DFT results

formula & symmetry & functional & remark & result & lab value \\
\hline
tetragonal BaMnAsF & P4/nmm, No. 129 & r2SCAN & - & max. atomic moment 4.02 μ_B; magnetization 0.00 T; energy by which FM order is favored over the best competing order -422 meV per magnetic atom & ordered moment = 3.65 μB (tetragonal ZrCuSiAs-type, for Mn, 4 K, neutron powder diffraction) \\
orthorhombic Li2CrO3 & Fddd, No. 70 & r2SCAN+U & - & max. atomic moment 1.67 μ_B; magnetization 0.00 T; energy by which FM order is favored over the best competing order -9 meV per magnetic atom & - \\
monoclinic LaGdFe2O6 & Pm, No. 6 & r2SCAN & the magnetic order is undecided & max. atomic moment 6.88 μ_B; magnetization 0.66 T; energy by which FM order is favored over the best competing order -77.5 meV per magnetic atom & - \\
rhombohedral CrV(BO3)2 & R-3, No. 148 & r2SCAN+U & - & max. atomic moment 2.50 μ_B; magnetization 0.66 T; energy by which FM order is favored over the best competing order 7 meV per magnetic atom & - \\
tetragonal LiCoAs & P4/nmm, No. 129 & r2SCAN & - & max. atomic moment 0.84 μ_B; magnetization 0.00 T; unsigned degree of spin polarisation at EF 0.00 %; energy by which FM order is favored over the best competing order -16 meV per magnetic atom & - \\
orthorhombic NaCoO2 & Pna2_1, No. 33 & r2SCAN+U & - & max. atomic moment 2.75 μ_B; magnetization 0.00 T; energy by which FM order is favored over the best competing order -187.5 meV per magnetic atom & - \\
tetragonal Ge2VO6 & P4_2/mnm, No. 136 & r2SCAN+U & - & max. atomic moment 0.82 μ_B; magnetization 0.00 T; energy by which FM order is favored over the best competing order -8 meV per magnetic atom & - \\
monoclinic Li2CuTiO4 & C2/m, No. 12 & r2SCAN+U & - & max. atomic moment 0.68 μ_B; magnetization 0.00 T; energy by which FM order is favored over the best competing order -2 meV per magnetic atom & - \\
CuVF4 & P21/c & r2SCAN & - & max. atomic moment 1.77 μ_B; magnetization 0.34 T; energy by which FM order is favored over the best competing order 30 meV per magnetic atom & - \\
monoclinic Ba6PtGeP & C2, No. 5 & r2SCAN & the magnetic order is undecided & max. atomic moment 0.04 μ_B; magnetization 0.02 T; unsigned degree of spin polarisation at EF 8 % & - \\
Nb2VGe2 & P4/mbm & r2SCAN & - & max. atomic moment 1.19 μ_B; magnetization 0.13 T; unsigned degree of spin polarisation at EF 36 %; energy by which FM order is favored over the best competing order 43 meV per magnetic atom & - \\
LuMn4CuBe9As10 & Cm & r2SCAN & - & max. atomic moment 4.34 μ_B; magnetization 0.00 T; energy by which FM order is favored over the best competing order -35 meV per magnetic atom & - \\